Simulation summary

| Crystal | Space group | System | Theory | Remark | Result | experimental value |
|---|---|---|---|---|---|---|
| Ga2AlN3 | P63mc | - | PBEsol | - | lattice parameter along the a axis 3.159 Å; c lattice constant 15.38 Å | - |
| D019 Mg3Sn | - | - | PBEsol | - | lowest zone-center optical phonon frequency (negative if imaginary) 78.21 cm-1 | - |
| Nb1 Se4 W1 | P-6m2 | - | r2SCAN | - | mean density of states in a window of roughly ±0.4 eV centred on E_F 0.394 states/eV per atom | - |
| Al6 Ta1 Ti1 | P4/mmm | neutral missing tantalum atom, 32-atom cell | r2SCAN | - | average displacement of first-nearest-neighbor atoms away from the defect site -0.007 Å; greatest distance moved by any host atom 0.123 Å | - |
| NbZrO4 | P-4m2 | F substituting for O (next to 2 Zr), 1 in 16 | PBE | - | c lattice constant 5.291 Å; avg. dopant–NN distance (2 neighbors) 2.086 Å; relative change in volume per atom 2.805 % | - |
| Fe2CoO3 | I4/mmm | - | PBE | doubtful: it includes the strain energy of another functional's geometry | heat of formation -0.88 eV/atom | - |
| B1 SiC | - | - | r2SCAN+rVV10 | - | cell volume per atom 8.1 A^3/atom | SiC (R3m): volume = 10.35 Å³/atom (diffraction) |
| NbMoGe4 | Pmc21 | neutral Nb interstitial, 24-atom cell | PBE | - | mean density of states in a window of roughly ±0.4 eV centred on E_F 0.277 states/eV per atom | - |
| Pt3S2Se4 | C2/m | neutral Pt-on-S antisite, 27-atom cell | rev-vdW-DF2 | - | mean density of states in a window of roughly ±0.4 eV centred on E_F 0.238 states/eV per atom | - |
| TaSnSe4 | P2/m | - | PET-MAD-S 1.6 (machine-learned potential) | doubtful: it includes the strain energy of another functional's geometry | heat of formation -0.63 eV/atom | - |
| wurtzite CdS | - | (10-10) face, 7.2 Å film | PBE | doubtful: it includes the strain energy of another functional's geometry | specific surface energy 0.31 J/m2 | - |
| C1 N1 Ti2 | R-3m | (10-10) face, 5.2 Å film | LDA | - | mean density of states in a window of roughly ±0.2 eV centred on E_F 0.644 states/eV per atom | - |